Compound, Space group, Method, Result, observed
cubic LaCu7O12, Im-3, hybrid DFT (HSE06), calculated min. direct gap 1.94 eV, -
orthorhombic ScInSe3, Cmc2_1, hybrid DFT (HSE06), calculated min. direct gap 1.84 eV; calculated fundamental gap including spin–orbit effects 1.31 eV, -
trigonal CsYSnI6, P312, hybrid DFT (HSE06), calculated min. direct gap 3.43 eV; calculated fundamental gap including spin–orbit effects 3.16 eV; calculated smallest direct gap including spin–orbit coupling (SOC) 3.16 eV, -
tetragonal SiO2, I-42d, hybrid DFT (HSE06), calculated min. direct gap 7.71 eV; calculated fundamental gap including spin–orbit effects 7.71 eV, "SiO2 (P42/mnm): optical gap = 8.75 eV (single crystal, 290 K, optical absorption threshold); SiO2 (phase not stated): band gap = 9.0 eV (300 K)"
tetragonal Li4NH, I4_1/a, GW (G0W0 from r²SCAN), calculated min. direct gap 3.90 eV; QP weight at the VBM 0.71; quasiparticle weight at the conduction band minimum 0.80, -
trigonal YMgCuP2, P3m1, hybrid DFT (HSE06), calculated min. direct gap 1.95 eV; calculated fundamental gap including spin–orbit effects 0.75 eV, -
tetragonal Cs2TeBr2F4, I4/mmm, hybrid DFT (HSE06), calculated min. direct gap 3.23 eV; calculated fundamental gap including spin–orbit effects 3.15 eV; calculated smallest direct gap including spin–orbit coupling (SOC) 3.15 eV, -
trigonal BaTiO3, P-3m1, hybrid DFT (HSE06), calculated min. direct gap 3.21 eV; calculated fundamental gap including spin–orbit effects 3.20 eV, "BaTiO3 (P4mm): band gap = 3.1 eV (single crystal); BaTiO3 (tetragonal, P4mm): smallest direct gap = 3.13 eV (single crystal, 298 K, from k^2 extrapolation, optical absorption edge)"
Ga2O3, R-3, DFT (r2SCAN), calculated min. direct gap 3.76 eV, "Ga2O3 (β, monoclinic, C2/m): smallest direct gap = 4.76 eV"
monoclinic C4H12Cl2FeO4, P2_1/c, hybrid DFT (HSE06), calculated min. direct gap 4.11 eV, -
monoclinic Lu2GeO5, P2_1/c, DFT (r2SCAN), calculated min. direct gap 4.26 eV, -
triclinic MoSe6ICl6, P-1, hybrid DFT (HSE06), calculated min. direct gap 0.91 eV, -
rhombohedral Rb2MnZr3S8, R3m, hybrid DFT (HSE06), calculated min. direct gap 1.64 eV, -
monoclinic Na2Fe(SO4)2·4H2O, P2_1/c, hybrid DFT (HSE06), calculated min. direct gap 4.36 eV, -
orthorhombic Cs2CrTiS4, Fddd, r²SCAN+rVV10, calculated min. direct gap 0.43 eV, -
tetragonal Ag2CdGeS4, I-42m, hybrid DFT (HSE06), calculated min. direct gap 1.64 eV; calculated fundamental gap including spin–orbit effects 1.61 eV, "Ag2CdGeS4 (orthorhombic, Pna2_1, Pna21): band gap = 2.32 eV"
orthorhombic Rb3GaP2, Ibam, hybrid DFT (HSE06), calculated min. direct gap 1.29 eV; calculated fundamental gap including spin–orbit effects 1.28 eV, -
Aurivillius-phase CaBi4Ti4O15, Cmc2_1, DFT (r2SCAN), calculated min. direct gap 2.93 eV; calculated fundamental gap including spin–orbit effects 2.74 eV, band gap = 3.36 eV
monoclinic CoFeBr6, C2/m, hybrid DFT (HSE06), calculated min. direct gap 0.38 eV, -
monoclinic Fe2Se3S, Pm, DFT (r2SCAN), calculated min. direct gap 1.27 eV, -
trigonal C6H10O3, P3_2, hybrid DFT (HSE06), calculated min. direct gap 6.28 eV; calculated fundamental gap including spin–orbit effects 6.28 eV, -
SrGaGeH, P3m1, hybrid DFT (HSE06), calculated min. direct gap 1.32 eV; calculated fundamental gap including spin–orbit effects 0.99 eV, -
AgNi2F6, P-1, hybrid DFT (HSE06), calculated min. direct gap 2.04 eV, -
monoclinic BaLaF5, C2/c, hybrid DFT (HSE06), calculated min. direct gap 9.32 eV; calculated fundamental gap including spin–orbit effects 9.21 eV, -